Calculated properties

LiOH (P4/nmm, tetragonal) (-0.8% uniaxial strain parallel to [110]) was studied in r2SCAN+D3(BJ) (remark: without LO-TO splitting), where its ω_max(Γ) equals 3857 1/cm. Measurements on unstrained LiOH (P4/nmm) find a highest zone-centre phonon of 3678 cm⁻¹ (powder, infrared absorption).

Within PET-MAD-S 1.6 (machine-learned potential), ordered GaP0.25As0.5Sb0.25 (Pm, monoclinic) (in the unit cell of In4PAs2Sb) (remark: without LO-TO splitting) is found to have an ω_max(Γ) of 260 1/cm.